First-principles data

MACE-MPA-0 (machine-learned potential) predicts that NbO$_{2}$ (C2/m, No. 12) has an enthalpy of formation of -2.58 eV/atom. In experiments on NbO2 (I41/a), the formation enthalpy is -795 kJ/mol (298 K).

DFT (PBE) predicts that substitutional Ga on the Si site (Ga$_{\mathrm{Si}}$) in C$_{3}$GeSi$_{4}$ (P$\bar{4}$3m, No. 215) (12.5% Ga) has a density of states N(E) averaged over approximately E$_{F}$ ± 0.4 eV of 0.209 states/eV per atom.

PET-MAD-S 1.6 (machine-learned potential) gives neutral antisite Si on the Ge sublattice (Si$_{\mathrm{Ge}}$) (site 2 of 2) in ordered Ge$_{0.75}$Si$_{0.25}$O$_{2}$ (C2/m, No. 12) (36-atom cell, from the pure elements) a formation energy E$_{f}$ of -3.02 eV.

DFT (PBEsol) gives NW (P6$_{3}$mc, No. 186) a volume per atom of 11.6 Å³/atom. As measured, NW (P-6m2) has a volume of 10.23 Å³/atom (diffraction).

SCAN gives the (110) face of W (Im$\bar{3}$m, No. 229) (11.2 Å film) a work function Φ of 4.87 eV. Experiment gives the (110) surface of W (Im-3m) a work function of 5.22 eV (single crystal, (110) face, field emission).

HSE06 hybrid DFT gives the (100) face of GePbSSe (Pmn2$_{1}$, No. 31) (6.1 Å film) an electron affinity χ of 3.81 eV.

DFT-LDA gives Fe$_{5}$Ni (Cmmm, No. 65) a density of states N(E) averaged over approximately E$_{F}$ ± 0.2 eV of 0.770 states/eV per atom, a spin polarisation near the Fermi level of -60.98 % and a max. atomic spin moment m$_{s}$ of 2.697 μB.

rVV10 gives As substituting for S (site 1 of 4) in Zr3PtS4Te4 (Pm) (1 in 8) a ΔE$_{sub}$ of 1.75 eV.

DFT (PBEsol) gives a neutral Al vacancy defect (Vac$_{\mathrm{Al}}$) (site 3 of 4) in ordered In$_{0.2}$Al$_{0.8}$Sb (P1, No. 1) (30-atom cell) (remark: doubtful) a total spin moment m$_{s}$ of the cell of 0.917 μB.

PET-OMat-S (machine-learned potential) gives a neutral Sn-on-Ti antisite in Heusler TiFe2Sn (Fm-3m) (32-atom cell, from the pure elements) a formation energy E$_{f}$ of 2.30 eV.

DFT (PBEsol) predicts that substitutional Hg on the B site (Hg$_{\mathrm{B}}$) in zinc-blende BP (1 in 27) has a theoretical widest gap in the density of states around E$_{F}$ of 0.416 eV and a theoretical electronic gap between occupied and empty levels of 0.000 eV. In the lab, undoped BP (F-43m) shows a band gap of 2.0 eV (300 K).

DFT (PBEsol) predicts that an atomically thin sheet of Cu$_{4}$OS$_{3}$ (remark: doubtful: the cell and its end members may not have kept one structure) has a mixing energy relative to isostructural CuO and CuS sheets of 46.16 meV per atom.

revPBE gives ordered Ta$_{0.5}$Nb$_{0.5}$C (R$\bar{3}$m, No. 166) a density of states N(E) averaged over approximately E$_{F}$ ± 0.2 eV of 0.350 states/eV per atom and an average v$_{F}$ of 7.296 10⁵ m/s.

optB88-vdW predicts that the (001) surface of rock-salt NbC (Fm-3m) (8.9 Å film) has a density of states N(E) averaged over approximately E$_{F}$ ± 0.2 eV of 0.385 states/eV per atom.

DFT-LDA gives Mg$_{2}$O$_{4}$Pb (Fd$\bar{3}$m, No. 227) an enthalpy of formation of -2.30 eV/atom.

DFT (PBE) predicts that Ge$_{2}$Si$_{3}$Sn (Imm2, No. 44) has a bulk modulus B$_{0}$ of 68 GPa.